| formula | space group | case | functional | V/N [Å³ per atom] | observed |
|---|---|---|---|---|---|
| fcc Ca | No. 225 | +1% biaxial strain in the (111) plane | PET-OMat-S (machine-learned potential) | 43 | unstrained Ca (Fm-3m): volume 43.63 Å³/atom (299 K, diffraction) |
| sphalerite-type CdTe | - | -0.5% biaxial strain in the (110) plane | PET-OMAD-S (machine-learned potential) | 34 | unstrained CdTe (F-43m): volume 34.01 Å³/atom (diffraction) |
| trigonal Nb₂C | No. 164 | at 3 GPa | PBE+rVV10L | 14 | - |
| cubic VFeBi | No. 216 | - | PBEsol | 17 | - |
| rock-salt ZrC | - | +1.5% uniaxial strain along [110] | PBE | 13 | unstrained ZrC (Fm-3m): volume 12.98 Å³/atom (298 K, diffraction) |
| tetragonal InAl₂NAs₂ | No. 119 | +2% biaxial strain in the (001) plane | PBEsol | 19 | - |
| tetragonal SrCdO₂ | No. 123 | - | PBEsol | 15 | - |
| zinc-blende ZnSe | F-43m | at 0.5 GPa | PET-MAD-S 1.6 (machine-learned potential) | 23 | ZnSe (F-43m) at ambient pressure: volume 22.55 Å³/atom (diffraction) |
| B2 IrAl | Pm-3m | - | LDA | 13 | - |
| trigonal ZrNbSi | No. 156 | - | r2SCAN | 19 | - |
| tetragonal ordered Sn₀.₅Si₀.₅O₂ | No. 82 | -2.4% uniaxial strain along [001] | r2SCAN | 18 | - |
| antifluorite Mg₂Ge | - | - | PBE | 22 | - |
| AlBNAs | R3m | - | rev-vdW-DF2 | 13 | - |
| diamond cubic Si | - | - | GFN1-xTB (tight binding) | 22 | volume 20.02 Å³/atom (300 K, diffraction) |
| CuAu-I Ga₀.₅Al₀.₅As | - | - | PBE+D3 | 23 | - |
| tetragonal Mo₂RhPt | No. 99 | - | PBE | 15 | - |
| NaCl-type SrS | - | -1.5% biaxial strain in the (001) plane | r2SCAN | 27 | unstrained SrS (Fm-3m): volume 27.27 Å³/atom (diffraction) |
| double perovskite Ba₂InNbO₆ | - | - | SevenNet-l3i5 (machine-learned potential) | 15 | - |
| hexagonal Ti | No. 191 | -0.5% uniaxial strain along [1-100] | LDA | 16 | unstrained Ti (P63/mmc): volume 17.66 Å³/atom (diffraction) |
| half-Heusler LiZnAs | - | - | PET-OMat-S+D3(BJ) (machine-learned potential) | 17 | - |
| A15 Mo3Os | Pm-3n | - | PBE | 16 | volume 15.33 Å³/atom (diffraction) |
| cubic Cs₃Bi | No. 225 | - | SevenNet-0 (machine-learned potential) | 50 | - |
| antifluorite Na₂Te | - | +0.8% uniaxial strain along [110] | PET-OMat-S (machine-learned potential) | 33 | unstrained Na2Te (Fm-3m): volume 32.60 Å³/atom (diffraction) |
| tetragonal BaCu₂S₂ | - | +1.5% biaxial strain in the (001) plane | PET-MAD-S 1.6 (machine-learned potential) | 19 | unstrained BaCu2S2 (Pnma): volume 19.51 Å³/atom (diffraction) |